With r2SCAN meta-GGA, we obtain for Ge₄Ir₃Sr₂Zn [P4̄m2, #115] a mean Bader basin volume (Sr) of 17.3 Å³, a mean Bader basin volume (Ir) of 24.4 Å³, a mean Bader basin volume (Zn) of 15.0 Å³ and a mean Bader basin volume (Ge) of 17.2 Å³.
Calculations on tantalum pentoxide (Ta₂O₅) [C2/m, #12] with HSE06 hybrid DFT yield a calculated band gap of 3.83 eV. In the lab, Ta2O5 (Amm2) shows a band gap of 4.0 eV (powder, diffuse reflectance).
With r2SCAN+rVV10, we obtain for AsAu₂BaSb [P2₁/m, #11] a shear modulus of 29.1 GPa, a Young's modulus of 77.5 GPa, a Poisson ratio of 0.33, a density of 9.87 g/cm³, a hydrostatic bulk modulus of 77.6 GPa and a universal anisotropy index of 0.22.
Calculations on PbGaNbO5 [C2/c] with r2SCAN with spin–orbit coupling yield a valence spin splitting of 0.00 meV, a valence spin splitting coefficient α of 0.00 eV Å, a conduction spin splitting of 0.00 meV and a conduction spin splitting coefficient α of 0.00 eV Å.